First-principles data

In the lab, ZnV2O6 (C2/m) shows a smallest direct gap of 2.6 eV (powder, diffuse reflectance). When brannerite-type zinc metavanadate (start: r²SCAN) is calculated with G0W0 from r2SCAN, the lowest direct r2SCAN+G0W0 bandgap is 4.07 eV and the minimum direct gap minus fundamental gap from G0W0 on top of r2SCAN is 0.02 eV.
We ran G0W0 from r2SCAN on CdAl4As4S [Pmn21] (start: r²SCAN) and found that its lowest direct r2SCAN+G0W0 bandgap is 2.65 eV and its minimum direct gap minus fundamental gap from G0W0 on top of r2SCAN is 0.00 eV.